Simulation summary

Within MACE-MPA-0 (machine-learned potential), ScIn2GaO6 [R3] ((0001) biaxial strain, ε = +1.5%) is found to have an energy relative to the unstrained cell of 5.305 meV/atom and a mean in-plane stress, positive in tension of 4.692 GPa.
Within PBEsol, ordered K0.8Na0.2Cl [R-3m] ((0001) biaxial strain, ε = -1.2%) is found to have a calculated smallest direct gap of 4.862 eV.
CsScMoWO8 [P3m1] was studied in RPBE, where its energy of formation equals -2.43 eV/atom.
Within MACE-MPA-0 (machine-learned potential), ordered Sn0.25Si0.75 [P3m1] (constrained to the GeSi3 lattice) is found to have a bulk modulus of 122 GPa.
ordered Zr0.25Ti0.75O2 [P-4m2] (pressurized to 8 GPa) was studied in GFN1-xTB (tight binding), where its volume equals 10.3 Å³/atom.
Within PET-OMAD-S+D3(BJ) (machine-learned potential), In2Ga2Se3Te [Cm] is found to have a shear modulus (Hill average) of 19.70 GPa and a Young's modulus (Hill average) of 50.06 GPa.
Within vdW-DF-cx, L11 NiCu [R-3m] is found to have a mean Fermi velocity of 3.517 10⁵ m/s.
Within rSCAN, Ti2CN [Pmm2] is found to have a density of states within about 0.2 eV of the Fermi level of 0.655 states/eV per atom and a mean Fermi velocity of 2.503 10⁵ m/s.
Within PET-OMat-S (machine-learned potential), Li6NBi [P-6m2] (remark: without LO-TO splitting) is found to have a top optical phonon of 552 cm-1.
HfZrO4 [R-3m] was studied in r2SCAN, where its calculated smallest direct gap equals 4.140 eV.
Au3Ag2Sn [C2/m] ((001) biaxial strain, ε = -0.5%) was studied in PBE, where its density of states within about 0.2 eV of the Fermi level equals 0.230 states/eV per atom.
Within PBEsol, ordered CdS0.5Se0.5 [Pmn2_1] is found to have an energy relative to the Cm order of -0.952 meV/atom.
Pt2GeSi [P21/m] (+1% biaxial strain in the (001) plane) was studied in PBEsol, where its longest distance from Pt to its first shell of neighbours equals 3.063 Å and its strain normal to the (001) plane equals -1.039 %.
ordered Ga0.5Al0.5N [P3m1] (+2% axial strain in the [11-20] direction) was studied in PBEsol, where its mean transverse strain equals -0.504 %.
Within LDA, Al5P2As2Sb [R3m] is found to have a volume of 22.5 Å³/atom.
Within MACE-MPA-0 (machine-learned potential), ordered PdSi0.25Ge0.75 [Pm] is found to have a lowest optical phonon at the zone centre (negative if imaginary) of 81.28 cm⁻¹.
ordered Sn0.0625Ge0.3125Si0.625 [P1] was studied in PBEsol, where its lattice constant a equals 6.818 Å, its lattice constant b equals 7.873 Å, its lattice constant c equals 7.873 Å, its density equals 3.668 g/cm³ and its mean distance to the nearest neighbour equals 2.377 Å.
Within PET-MAD-S 1.6 (machine-learned potential), TiPtSe4 [P2/m] (remark: doubtful: it includes the strain energy of another functional's geometry) is found to have an energy of formation of -0.79 eV/atom.
Within PBE, InAlBN3 [P3m1] (remark: doubtful: the gap is so narrow that the bands may be inverted) is found to have a mean electron mass of 0.20 m_e.
In3GaP3As [Pm] was studied in GLLB-SC, where its calculated band gap equals 0.61 eV.
Within PET-OMat-S (machine-learned potential), YNi4Al8 [I4/mmm] is found to have an elastic constant C44 of 66.00 GPa, a Poisson's ratio (Hill average) of 0.223, a longitudinal speed of sound in a polycrystal of 6.857 km/s, a transverse speed of sound in a polycrystal of 4.092 km/s and an elastic Debye temperature of 554.1 K.
A 2D sheet of ordered W0.5Mo0.5Te2 (in-plane ε_xx = ε_yy = -1.6%) was studied in PBE, where its electron affinity equals 3.57 eV.
wurtzite Si0.5Ge0.5 [P6_3mc] was studied in PBE, where its lattice constant a equals 3.941 Å, its lattice constant c equals 6.508 Å, its density equals 3.820 g/cm³ and its mean distance to the nearest neighbour equals 2.418 Å.
Within PBEsol, rock-salt SiC [Fm-3m] is found to have a volume of 8.2 Å³/atom. Experiment gives SiC (R3m) a volume of 10.35 Å³/atom (diffraction).
FePt2Mn [Pmmm] (-2% axial strain in the [010] direction) was studied in PET-OMat-S (machine-learned potential), where its energy relative to the unstrained cell equals 3.469 meV/atom and its uniaxial stress, positive in tension equals -3.862 GPa.
La2MoN2O2 [P-6m2] was studied in PBE, where its density of states within about 0.2 eV of the Fermi level equals 0.219 states/eV per atom and its largest spin moment on one atom equals 0.625 μB.
γ-Si3N4 (pressurized to 1.5 GPa) was studied in PBEsol, where its lowest optical phonon at the zone centre (negative if imaginary) equals 310.6 cm⁻¹ and its mean electronic relative permittivity equals 5.287. Experimentally, Si3N4 (amorphous) at ambient pressure has an electronic permittivity of 4.2.
Within PBE, ordered Ge1.5Si1.5N4 [Pm] is found to have a volume of 11.7 Å³/atom.
Within PBEsol, Ba2Fe2OS2F2 [I4/mmm] (-2.4% axial strain in the [001] direction) (remark: doubtful: the average over energy may be far from the value at the Fermi level itself, and can even change the other way) is found to have a density of states within about 0.2 eV of the Fermi level of 0.453 states/eV per atom and a spin polarisation near the Fermi level of -40.26 %.
Tl3TaSe4 [I-43m] was studied in GW (G₀W₀@PBE), where its calculated smallest direct gap equals 2.750 eV.
Within PBEsol, Mn3Ni3Sn2 [Amm2] (+2.4% biaxial strain in the (001) plane) is found to have a density of states within about 0.2 eV of the Fermi level of 0.891 states/eV per atom, a spin polarisation near the Fermi level of -15.14 %, a largest spin moment on one atom of 2.333 μB, an energy relative to the unstrained cell of 9.550 meV/atom and a mean in-plane stress, positive in tension of 4.831 GPa.
Within optB88-vdW, TaNbW2S4Se4 [P-6m2] (-0.8% biaxial strain in the (0001) plane) (remark: doubtful: it includes the strain energy of another functional's geometry) is found to have an energy relative to the unstrained cell of 9.319 meV/atom.